| Compound | Space group | Case | experimental value | Functional | Remark | Result |
|---|---|---|---|---|---|---|
| orthorhombic Ge₄Si | Imma | neutral Si-on-Ge antisite defect (site 4 of 4), 30-atom cell | undoped Ge0.8Si0.2 (diamond, random alloy, Fd-3m): band gap 0.85 eV (300 K) | DFT (PBE) | - | calculated widest gap near the Fermi level 0.326 eV; calculated gap between filled and empty levels 0.326 eV |
| tetragonal Nb₄CoP | P4/mcc | neutral Co vacancy, 24-atom cell, from the pure elements | - | PET-OMat-S (machine-learned potential) | - | formation energy 2.5 eV |
| monoclinic InGaAl₂O₆ | Cm | - | - | MACE-MPA-0 (machine-learned potential) | - | formation energy -2.4 eV per atom |
| orthorhombic Hf₃ZrO₈ | Pmm2 | neutral O vacancy (site 2 of 6), 24-atom cell, from the pure elements | - | MACE-MPA-0 (machine-learned potential) | - | formation energy 5.9 eV |
| tetragonal TiAl₂(001) | I4₁/amd | 6.0 Å film | - | SevenNet-l3i5 (machine-learned potential) | - | surface energy 1.5 J/m² |
| tetragonal TiAl(100) | P4/nmm | 8.4 Å film | - | vdW-DF-cx | - | work function 3.6 eV |
| cubic Mn₈Ru₄SiGe₃ | P4̄3m | - | - | rev-vdW-DF2 | doubtful: it includes the strain energy of another functional's geometry | energy of mixing from Mn2RuSi and Mn2RuGe in the F-43m structure 1.574 meV/atom |
| cubic C(110) | Fd3̄m | 20.1 Å film, hydrogen-capped | C (diamond, Fd-3m): band gap 5.47 eV (undoped) | HSE06@PBE | - | calculated band gap 2.7 eV |